{"compound": "Ag2MgZn3 intermetallic", "space_group": "Cmcm, No. 63", "method": "PET-OMAD-S (machine-learned potential)", "cell volume per atom [Å³ per atom]": 15.8}
{"compound": "In2GaAlAsN3", "space_group": "Pm, No. 6", "method": "MACE-MPA-0 (machine-learned potential)", "ΔE_f [eV per atom]": -0.29}
{"compound": "NaLaO2", "space_group": "R-3m", "system": "(11-20) surface, 7.2 Å film", "method": "r2SCAN", "IP [eV]": 3.84}
{"compound": "rutile GeO2", "space_group": "P42/mnm", "system": "(001) surface, 5.8 Å film", "method": "HSE06@PBE", "electron affinity χ [eV]": 5.30}
{"compound": "perovskite rubidium manganese fluoride", "system": "Cr replacing Mn (Cr(Mn)), on 1 of 8 sublattice sites", "method": "LDA", "M_tot per cell [μ_B]": 1, "maximum site-projected spin moment [μ_B]": 4.309}
{"compound": "TaSi2 (tantalum disilicide)", "system": "film, in (001) orientation,, ≈8 Å thick, Si → Al substitution at the outermost Si sites", "method": "PBEsol", "D(E_F) [states/eV per atom]": 0.272}
{"compound": "MoSeTe", "space_group": "Pm, No. 6", "method": "PET-OMAD-S+D3(BJ) (machine-learned potential)", "bulk elastic modulus [GPa]": 68}
{"compound": "Cu5NiAl2", "space_group": "Pn-3m", "method": "r2SCAN", "ΔE_f [eV per atom]": -0.23}
{"compound": "CoPtSi2", "space_group": "Pmc21", "system": "(010) surface, 5.9 Å film", "method": "PBE", "D(E) averaged from about 0.2 eV below to about 0.2 eV above E_F [states/eV per atom]": 0.466}
{"compound": "scheelite lanthanum niobate(001)", "system": "slab thickness = 5.9 Å", "observed": "bulk LaNbO4 (monoclinic fergusonite, C2/c): band gap 4.35 eV (powder, UV-vis diffuse reflectance)", "method": "PBE", "theoretical E_g [eV]": 4.20}
{"compound": "TiO2 (titanium dioxide)", "space_group": "Pnma, No. 62", "system": "(001) surface plane, slab thickness = 9.1 Å", "observed": "TiO2 (P42/mnm): ionisation energy 7.57 eV (single crystal, (001) face, UPS work function plus XPS valence-band edge)", "method": "LAK", "IP [eV]": 6.93}
{"compound": "platinum nickel silicide PtNiSi2", "space_group": "P4mm, No. 99", "system": "neutral missing Pt atom (V(Pt)), 32 atoms/cell", "method": "PBEsol", "D(E) averaged from about 0.4 eV below to about 0.4 eV above E_F [states/eV per atom]": 0.282}
{"compound": "mercury zinc selenide HgZnSe2", "space_group": "P3m1, No. 156", "system": "(11-20) surface plane, slab thickness = 4.1 Å", "method": "PBE", "electron affinity χ [eV]": 3.49}
{"compound": "hcp nickel(10-10)", "system": "slab thickness = 4.2 Å", "observed": "Ni (Fm-3m): mean surface energy 2.28 J/m² (solid-vapor surface)", "method": "PBEsol", "E_surf [J/m^2]": 2.36}
{"compound": "Pt3Se2S4", "system": "two-dimensional crystal", "method": "PBE", "remark": "doubtful", "directionally averaged hole effective mass (harmonic mean) [mₑ]": 0.817}
{"compound": "bcc iron(001)", "space_group": "Im-3m, No. 229", "system": "slab thickness = 4.2 Å", "observed": "Fe (δ, Im-3m): mean surface energy 2.08 J/m² (at the melting point)", "method": "PBE", "remark": "doubtful: it includes the strain energy of another functional's geometry", "E_surf [J/m^2]": 2.76}